Crystal & Space group & System & Method & Remark & Result & measured \\
\hline
Ni$_2$AuAgPb$_4$ & P2/m & - & HSE06 & doubtful & density of electronic states g(E) within roughly 0.2 eV on either side of the Fermi level 0.402 states/eV per atom & - \\
CdB$_2$Te$_4$ & I422 & - & PBEsol & - & density of electronic states g(E) within roughly 0.2 eV on either side of the Fermi level 0.155 states/eV per atom & - \\
InAlPSb & P2$_1$/m & - & LDA & - & density of electronic states g(E) within roughly 0.2 eV on either side of the Fermi level 0.338 states/eV per atom & - \\
CoCrCl$_6$ & R$\bar{3}$ & - & PBEsol+SOC & - & density of electronic states g(E) within roughly 0.2 eV on either side of the Fermi level 0.764 states/eV per atom; maximum site-projected spin moment 2.506 μ_B; highest atom-resolved orbital moment m$_L$ in absolute value 0.162 μ_B & - \\
In$_4$NPSb$_2$ & R3m & (0001) biaxial strain, ε = +3% & LDA & - & density of electronic states g(E) within roughly 0.2 eV on either side of the Fermi level 0.127 states/eV per atom; strain energy 13.67 meV/atom; average in-plane stress (σ$_{xx}$ + σ$_{yy}$)/2 (tensile > 0) 2.701 GPa & - \\
Sr$_2$Ir & I4/mcm & - & LDA & - & density of electronic states g(E) within roughly 0.2 eV on either side of the Fermi level 0.498 states/eV per atom; G$_{VRH}$ 23.55 GPa; polycrystalline Young's modulus (Hill) 61.07 GPa; ΔE relative to Fm$\bar{3}$m -19.03 meV/atom; VRH Poisson's ratio 0.297; polycrystalline P-wave velocity 3.316 km s⁻¹ & - \\
Hf5Mn4Cu & P4/mmm & - & r2SCAN & - & density of electronic states g(E) within roughly 0.2 eV on either side of the Fermi level 0.869 states/eV per atom; spin polarisation near the Fermi level -45.45 %; maximum site-projected spin moment 1.426 μ_B & - \\
AlCo3 & Pm-3m & -1.5% biaxial strain in the (001) plane & SCAN & - & density of electronic states g(E) within roughly 0.2 eV on either side of the Fermi level 0.410 states/eV per atom; average v$_F$ 3.145 10⁵ m/s; spin polarisation near the Fermi level -23.79 %; maximum site-projected spin moment 1.511 μ_B; strain energy 3.295 meV/atom; average in-plane stress (σ$_{xx}$ + σ$_{yy}$)/2 (tensile > 0) -2.992 GPa & - \\
TaW$_2$N$_3$ & R32 & cell parameters taken from TaV$_2$N$_3$ & r2SCAN & - & density of electronic states g(E) within roughly 0.2 eV on either side of the Fermi level 0.382 states/eV per atom; G$_{VRH}$ 278.6 GPa; polycrystalline Young's modulus (Hill) 723.3 GPa; C$_{11}$ 921.9 GPa; C$_{12}$ 346.8 GPa; C$_{13}$ 440.7 GPa & - \\
In$_2$CuGeO$_5$ & P3m1 & cell parameters taken from Sc$_2$CuGeO$_5$ & rev-vdW-DF2 & doubtful: the cells may be in different spin or electronic states, so their differences needn't come from the stated change & density of electronic states g(E) within roughly 0.2 eV on either side of the Fermi level 0.430 states/eV per atom & - \\
UPd2Al3 & P6/mmm & - & HISS & not the ground state & density of electronic states g(E) within roughly 0.2 eV on either side of the Fermi level 0.320 states/eV per atom; spin polarisation near the Fermi level -14.10 %; maximum site-projected spin moment 2.660 μ_B & ordered moment = 0.85 μB (hexagonal, for U) \\
CuAg$_7$ & Fm$\bar{3}$m & - & PBEsol & - & density of electronic states g(E) within roughly 0.2 eV on either side of the Fermi level 0.275 states/eV per atom; G$_{VRH}$ 42.89 GPa; polycrystalline Young's modulus (Hill) 115.2 GPa; C$_{11}$ 153.4 GPa; C$_{12}$ 106.9 GPa; C$_{44}$ 64.61 GPa & - \\